AM05 run on double perovskite Cs2NaFeCl6 (Fm-3m) finished: spin moment of iron = 3.83 μB [experiment: ordered moment 3.4 μB (for Fe, 1.5 K, neutron powder diffraction)]
PBE0 run on HgIn2Te4 (I-42m) finished: electronic part of the relative permittivity (εel) = 8.59 [experiment: electronic permittivity 8.53 (defect stannite, single crystal, along c, 300 K, infrared reflectivity)]
r2SCAN-L run on Tl3TaS4 (I-43m) finished: E_form = -0.83 eV/atom
AM05 run on Sn3Lu5 (#193) finished: lattice parameter a = 8.660 Å, cell length c = 6.282 Å
HSEsol run on ilmenite NiTiO3 (R-3) finished: computed E_gap = 4.24 eV
r2SCAN+D3 run on paramelaconite (Cu4O3) finished: atomic volume = 11.7 A^3/atom [experiment: volume 12.09 Å³/atom (diffraction)]
PBEsol run on cubic CdSe (#216) finished: lattice parameter a = 6.082 Å [experiment: a = 6.05 Å (β (cubic))]
B3LYP run on scheelite-type MoSrO4 (#88) finished: ε(0) = 9.5 [experiment: static permittivity 9.49 (ceramic, microwave frequency)]
rev-vdW-DF2 run on B2 TlCl finished: E_form = -1.11 eV/atom [experiment: formation enthalpy -204 kJ/mol (CsCl type)]
r2SCAN+D3 run on CaTi2O4-type Cr2MgO4 finished: rigidity modulus μ of the isotropic aggregate = 110 GPa, isotropic modulus of elasticity E = 280 GPa, Poisson's ratio of a randomly oriented polycrystal = 0.278, C11 = 402 GPa, C12 = 129 GPa, C13 = 81.1 GPa
revPBE+D3 run on NaCl (remark: without LO-TO splitting) finished: highest-frequency Γ mode without LO–TO splitting = 181 cm⁻¹ [experiment: NaCl (Fm-3m): highest zone-centre phonon 164 cm⁻¹ (film, far-infrared transmission)]
B3LYP run on wurtz-stannite GaCd2AgS4 finished: E_form = -0.75 eV/atom
vdW-DF3-opt2 run on CdCs2Ge3S8 (#19) finished: E_form = -0.74 eV/atom
HSE06+D3 run on C15 Ir2Sc finished: lattice parameter a = 7.255 Å [experiment: a = 7.346 Å (C15 Cu2Mg type)]
vdW-DF-cx run on γ-CuI (F-43m) finished: atomic volume = 26.8 A^3/atom [experiment: volume 29.08 Å³/atom (diffraction)]
r2SCAN run on AlB2-type UB2 finished: E_form = -0.62 eV/atom [experiment: formation enthalpy -161.6 kJ/mol (298 K)]
RPA run on W, on the r2SCAN structure finished: B0 = 329 GPa [experiment: bulk modulus 323.2 GPa (300 K)]
HSE06 with spin-orbit coupling run on GaP, on the r2SCAN structure finished: computed minimum direct band gap = 2.76 eV [experiment: smallest direct gap 2.89 eV]
RPBE run on C15 Bi2Rb finished: atomic volume = 40.0 A^3/atom
HSEsol run on PtS (#131) finished: E_form = -0.65 eV/atom [experiment: formation enthalpy -81.6 kJ/mol (cooperite)]
HSE06+D3 run on B1 LiCl finished: E_form = -2.09 eV/atom [experiment: formation enthalpy -408.5 kJ/mol (compiled standard enthalpy)]
PBEsol run on BiAgCs2Br6 (#225) finished: lattice parameter a = 11.188 Å [experiment: a = 11.278 Å (cubic double perovskite, 300 K, neutron powder diffraction)]
PBE0 run on spinel Sn3N4 finished: computed E_gap = 2.44 eV [experiment: band gap 1.6 eV (powder, soft X-ray absorption and emission spectroscopy)]
r2SCANh run on Hg3Cs2I8 (#8) finished: lattice parameter a = 7.511 Å, lattice parameter b = 22.313 Å, cell length c = 7.929 Å, lattice angle β = 109.52 °
BLYP, Reuss's bound, as under hydrostatic pressure run on ReB4 (#194) finished: B0 = 273 GPa
BLYP run on A-type Ce2O3 finished: net spin moment = 0.40 Bohr magnetons per atom
SCAN run on ZrSiS (#129) finished: lattice parameter a = 3.548 Å, cell length c = 8.131 Å [experiment: a = 3.544 Å (tetragonal)]
PBE run on In2Zn3S6 (#156) finished: lattice parameter a = 3.914 Å, cell length c = 18.476 Å [experiment: a = 3.87, c = 18.9 Å (diffraction)]
revPBE run on cryolite (AlNa3F6) finished: lattice parameter a = 5.586 Å, lattice parameter b = 5.781 Å, cell length c = 9.808 Å, lattice angle β = 124.64 ° [experiment: a = 5.414 Å (monoclinic alpha phase, 295 K, P21/n setting, diffraction, on the paper's own axes)]
r2SCAN+D3 run on WZnO4 (#13) finished: C33 = 306 GPa, C44 = 70.4 GPa, C66 = 30.7 GPa
SCAN run on tetragonal CsPb2Br5 (I4/mcm) finished: E_form = -1.27 eV/atom
B3LYP run on monoclinic GaTe (#12) (remark: it relaxed far from the starting structure) finished: electronic part of the relative permittivity (εel) = 4.97 [experiment: electronic permittivity 6.2]